Simulation summary

Compound & Space group & System & Method & Result & lab value \\
\hline
LiScU$_2$O$_4$Cl$_8$ & C2/m, No. 12 & - & r2SCAN+rVV10 & shear modulus 14 GPa; Young's modulus 35 GPa & - \\
MgWN$_2$ & P6$_3$/mmc, No. 194 & - & HSE06 & formation energy -0.95 eV per atom & - \\
rock salt lanthanum antimonide & Fm$\bar{3}$m, No. 225 & - & r2SCAN & volume 35.3 Å³ per atom & volume = 33.93 Å³/atom (diffraction) \\
MgPt$_4$Sn$_7$(111) & I$\bar{4}$2m, No. 121 & - & PBEsol & surface energy 0.84 J/m² & - \\
Ni$_3$Al$_4$O$_9$ & C2/m, No. 12 & - & r2SCAN & formation energy -2.49 eV per atom & - \\
CuAu-I In$_{0.5}$Al$_{0.5}$As & - & - & r2SCAN+rVV10 & formation energy -0.47 eV per atom & - \\
zinc uranate (ZnUO$_4$) & Imma, No. 74 & lithium atom occupying a zinc lattice site & the study of a defect (r2SCAN, against HSE06's band edges) & defect's formation energy in mid-gap, under the growth that favours it 0.64 eV & - \\
BaPdS & P2$_1$3, No. 198 & nonmagnetic calculation & r2SCAN & density 6.23 g/cm³; cohesive energy 4.37 eV/atom & - \\
BiIn$_2$O$_2$F$_5$ & Cmc2$_1$, No. 36 & - & HSE06 & theoretical least direct gap 3.42 eV; theoretical band gap with spin-orbit coupling 3.32 eV & - \\
CaCO$_3$·H$_2$O & Cmcm, No. 63 & - & the RPA on parting layers (on PBEsol's orbitals, with r2SCAN+rVV10's spacing and relaxation) & exfoliation energy by the RPA 60.8 meV/Å² & - \\
HfPt$_5$Al & P4/mmm, No. 123 & - & r2SCAN & density 17.28 g/cm³; cohesive energy 6.39 eV/atom; states at Fermi level 0.299 per eV per atom & - \\
La$_4$AsN$_3$ & Pmmn, No. 59 & - & r2SCAN & formation energy -1.52 eV per atom & - \\